First-principles data

Formula	Space group	Method	Remark	V/N [Å^3/atom]	expt.
In6SbAs4P	Cm, #8	r²SCAN	-	29.0	-
MgZnTe2	P-4m2	PBE+D3	-	31.4	-
BaZrAl4Ge4	P2/m, #10	vdW-DF-C09	-	21.6	-
MgHg2	C2/m	MACE-MPA-0 (machine-learned potential)	doubtful: it relaxed to a cell whose proportions differ from the given one's by over 8%	22.7	MgHg2 (I4/mmm): volume = 21.60 Å³/atom (diffraction)
zinc-blende CdO	-	SevenNet-l3i5 (machine-learned potential)	-	17.1	CdO (Fm-3m): volume = 12.95 Å³/atom (diffraction)
Pt3NiAl6	P3m1, #156	PET-OMat-S (machine-learned potential)	-	15.7	-
InI	Cmcm, #63	PET-OMAD-S (machine-learned potential)	-	34.5	volume = 37.35 Å³/atom (diffraction)
Ba3GeO5	I4/mcm	SevenNet-l3i5 (machine-learned potential)	-	18.1	-
TaNbN2	P31m	PET-OMAD-S (machine-learned potential)	-	11.3	-
HfMoN2	P-6m2	PET-OMAD-S (machine-learned potential)	-	12.4	-
roquesite (CuInS2)	-	r²SCAN	-	21.2	volume = 21.04 Å³/atom (diffraction)
CdMg3Zn2Se6	P3m1, #156	LDA	-	24.3	-
Zn2TeSe	P-4m2, #115	r²SCAN	-	25.6	-
Pb2SeS	P4/mmm, #123	SCAN	-	27.9	-
Cs2SiF6	Fm-3m, #225	r²SCAN	-	19.5	volume = 19.52 Å³/atom (diffraction)
antiperovskite Rb3AuO	-	GGA-PBE	-	36.3	volume = 33.29 Å³/atom (diffraction)
PtNiZn2	Pmmm, #47	GGA-PBEsol	-	12.8	-
cubic Ba2YTaO6	-	SevenNet-l3i5 (machine-learned potential)	-	15.6	-
Ge2SiN4	P2_1/m, #11	LDA	-	11.6	-
Sn3Ge5	P-43m, #215	r²SCAN	-	27.3	-
orthorhombic PtGe	-	GGA-PBEsol	-	16.2	volume = 16.14 Å³/atom (diffraction)
In4P2AsSb	Pm, #6	GGA-PBEsol	-	28.3	-
YFe3	R-3m, #166	SevenNet-0 (machine-learned potential)	-	15.3	-
MgAlInTiN4	P3m1, #156	GGA-PBEsol	-	12.0	-
Be3ZnS2Te2	R3m, #160	GGA-PBE	-	20.0	-
CdHgS2	P3m1, #156	PET-MAD-S 1.6 (machine-learned potential)	-	25.8	-
rock-salt NaCl	Fm-3m, #225	SCAN	-	22.1	volume = 21.99 Å³/atom (293 K, diffraction)
CoNiTi2O6	R3, #146	CHGNet 0.3.0 (machine-learned potential)	-	10.5	-
Pd3Ni	C2/c, #15	GGA-PBEsol	-	13.7	-
ZrNbC2	R-3m, #166	MACE-MPA-0 (machine-learned potential)	-	12.2	-
Cd2SeTe	Pmn2_1, #31	bond-order (force field)	-	30.6	-
beta-tridymite SiO2	P6_3/mmc, #194	SevenNet-0 (machine-learned potential)	-	17.3	volume = 15.23 Å³/atom (diffraction)